Computed values

[GFN1-xTB (tight binding)] diamond cubic silicon: shear modulus (Hill average) = 47.10 GPa, Young's modulus (Hill average) = 119.0 GPa, energy relative to the lonsdaleite structure = -17.63 meV/atom, Poisson's ratio (Hill average) = 0.264, Vickers hardness (empirical estimate) = 7.112 GPa; vs experiment: shear modulus = 65.97 GPa (298 K, quasi-isotropic), Young's modulus = 162 GPa, Poisson's ratio = 0.22 (298 K), Knoop hardness = 1150 kgf/mm² (diamond, 300 K)
[PW91] Zr3Cu4Ge2 (space group P-62m), +2% uniaxial strain along [1-100]: density of states within about 0.2 eV of the Fermi level = 0.386 states/eV per atom
[PW91] matlockite (PbFCl): volume = 20.8 Å³/atom; vs experiment: volume = 20.31 Å³/atom (diffraction)
[GGA-PBEsol] trigonal Hg2CdTe3 (space group P3m1), fixed Hg2ZnTe3 cell: mean distance to the nearest neighbour = 2.757 Å, mean distance from the Cd site to its 4 nearest neighbours = 2.754 Å
[PET-OMat-S (machine-learned potential)] galena (PbS) (space group Fm-3m), +1.5% biaxial strain in the (001) plane (remark: without LO-TO splitting): highest zone-center phonon frequency = 44 cm-1; vs experiment: unstrained PbS (Fm-3m): highest zone-centre phonon = 65.04 cm⁻¹ (300 K, zone-centre TO phonon)
[GGA-PBEsol] hexagonal K5AgSe3 (space group P-62m) (remark: without LO-TO splitting): highest zone-center phonon frequency = 174 cm-1
[PBE+D3(BJ)] tetragonal Li2InSb (space group P4/mmm), +1.6% isotropic strain within the (001) plane (remark: doubtful: the k-mesh, or the interpolation on it, may be too coarse): energy relative to the unstrained cell = 2.818 meV/atom, mean in-plane stress, positive in tension = 1.247 GPa
[SevenNet-l3i5 (machine-learned potential)] orthorhombic NbReP (space group Pnma): volume = 14.9 Å³/atom
[WC] TlBiTe2 (space group R-3m): computed band gap = 0.31 eV
[LDA] rocksalt zinc(II) oxide (space group Fm-3m), +0.5% isotropic strain within the (001) plane: energy relative to the unstrained cell = 0.344 meV/atom, mean in-plane stress, positive in tension = 1.206 GPa
[PET-OMAD-S+D3(BJ) (machine-learned potential)] monoclinic CuAlI4 (space group P2/m), under 1.5 GPa pressure: volume = 26.4 Å³/atom
[GGA-PBEsol] Li4ScNbN4 (space group P2/m), -2% uniaxial strain along [100]: longest distance from N to its first shell of neighbours = 2.218 Å, mean transverse strain = 0.284 %
[PBE+D3(BJ)] InGaSeTe (space group P-6m2), +0.5% biaxial strain in the (0001) plane (remark: doubtful: differences from other cells or methods may come from unequal k-meshes, smearings or other settings; without LO-TO splitting): highest zone-center phonon frequency = 275 cm-1
[r²SCAN] trigonal BTaC2 (space group P3m1): formation energy = 0.52 eV/atom
[GGA-PBE] tetragonal TiIr2Al (space group P4/mmm): elastic constant C13 = 166.2 GPa, elastic constant C33 = 340.1 GPa, elastic constant C44 = 100.5 GPa, Poisson's ratio (Hill average) = 0.299, longitudinal speed of sound in a polycrystal = 5.322 km/s, transverse speed of sound in a polycrystal = 2.849 km/s
[PET-OMat-S (machine-learned potential)] tetragonal CoGa3 (space group P42/mnm): formation energy = -0.26 eV/atom; vs experiment: formation enthalpy = -117.6 kJ/mol, or -0.3047 eV/atom (powder, 298 K, direct synthesis calorimetry)
[HSE06@PBE] orthorhombic In6P5As (space group C222), -2.4% biaxial strain in (001), no Poisson relaxation: computed band gap = 1.12 eV
[GGA-PBE] CsPbCl2Br perovskite (space group P4/mmm), +2.4% biaxial strain in (100), no Poisson relaxation: energy relative to the unstrained cell = 6.923 meV/atom, mean in-plane stress, positive in tension = 1.099 GPa
[LDA] rhombohedral PbMnI4 (space group R-3m), -0.5% isotropic strain within the (0001) plane: largest spin moment on one atom = 4.762 μB
[HSE06@PBE] 4H-zinc(II) sulfide: computed smallest direct gap = 3.598 eV; vs experiment: band gap = 3.85 eV (4H)
[PET-OMat-S (machine-learned potential)] Pt2GeSi (space group P21/m): volume = 16.1 Å³/atom
[MACE-MPA-0 (machine-learned potential)] trigonal Cu2InGaO4 (space group P-3m1): bulk modulus = 129 GPa
[LAK] rhombohedral Cd3In (space group R-3m): density of states within about 0.2 eV of the Fermi level = 0.359 states/eV per atom, mean Fermi velocity = 9.728 10⁵ m/s
[r²SCAN] orthorhombic LaTiNO2 (space group Pmma): computed smallest direct gap = 1.135 eV
[PET-OMAD-S+D3(BJ) (machine-learned potential)] hexagonal TlGaSSe (space group P-6m2): lowest optical phonon at the zone centre (negative if imaginary) = 21.61 cm⁻¹
[GGA-PBE] orthorhombic zirconium oxide (space group Pca21), -1% isotropic strain within the (001) plane: volume = 11.5 Å³/atom; vs experiment: unstrained ZrO2 (Pca21): volume = 11.28 Å³/atom (diffraction)
[GFN1-xTB (tight binding)] zinc-blende InP (space group F-43m), -1.5% uniaxial strain along [110], other dimensions held (remark: without LO-TO splitting): highest zone-center phonon frequency = 342 cm-1; vs experiment: unstrained InP (zinc blende (B3), F-43m): highest zone-centre phonon = 306.9 cm⁻¹ (confocal micro-Raman)
[PBE+SOC] monoclinic CoTiNi2Ge4 (space group Pm), +3% biaxial strain in (100), no Poisson relaxation: computed band gap = 0.00 eV
[GLLB-SC] rhombohedral GaAlP2 (space group R3m), +1.2% [0001]/[1-100] shear strain (remark: doubtful): mean electron effective mass = 0.29 m_e
[PW91] hexagonal Sc5Sn3 (space group P63/mcm): density of states within about 0.4 eV of the Fermi level = 0.789 states/eV per atom
[HSE06@PBE] monoclinic W3MoSe4Te4 (space group Pm), uniaxial [100] strain of -1.2%: computed smallest direct gap = 1.331 eV
[r²SCAN] rhombohedral CdGeTi2O6 (space group R3), fixed MgGeTi2O6 cell: computed smallest direct gap = 1.780 eV